Computed values

- Rb in I41/amd: vdW-DF mean atomic volume 76 Å³ per atom; vs measured: Rb (Im-3m): volume 88.37 Å³/atom (77 K, diffraction)
- Sc3In3SnSe8 in R-3m, at 2 GPa: r²SCAN computed band gap 0.0 eV